First-principles data

formula & symmetry & case & lab value & method & result \\
\hline
Mg3Zn2CdS3Se3 & P31m & +2.4% uniaxial strain along [0001] & - & PET-OMAD-S (machine-learned potential) & elastic strain energy 2.693 meV per atom; uniaxial tensile stress (negative in compression) 1.612 GPa \\
AuMnSi & F4̄3m & - & - & PBE & magnetic moment 1.33 μB per atom \\
B1 HfC & - & -1% (001) biaxial strain & unstrained HfC (cubic, Fm-3m): density 12.76 g/cm³ (theoretical (fully dense)) & PBEsol & D_calc 13.17 g cm⁻³; average nearest-neighbour interatomic distance 2.279 Å; shortest Hf–neighbor distance in the first coordination shell 2.279 Å; maximum first-shell Hf–neighbour separation r_max 2.312 Å; out-of-plane strain ε⊥ for the (001) orientation 0.398 % \\
h-TiAl₂ & - & ε_[100] = +2.4%, uniaxial & unstrained TiAl2 (Cmmm): volume 16.09 Å³/atom (diffraction) & MEAM (force field) & V/N 16.6 Å³/atom \\
Co₂Rh & P3̄m1 & - & - & PET-OMat-S (machine-learned potential) & bulk modulus B 189 GPa \\
CuAsBr4 & C2/m & at 1 GPa & - & PBE+D3(BJ) & maximum first-shell Br–neighbour separation r_max 2.765 Å; ΔV/V0 -4.737 % \\
Ti₂N₂ClBr & Pmm2 & +1.5% (001) biaxial strain & - & PBE+D3(BJ) & elastic strain energy 5.548 meV per atom; direction-averaged in-plane stress σip (positive for tension) 3.439 GPa \\
NbSTe & P6̄m2 & using the TiSTe cell parameters & - & rVV10 & DOS within ~0.2 eV of EF 1.191 states/eV per atom \\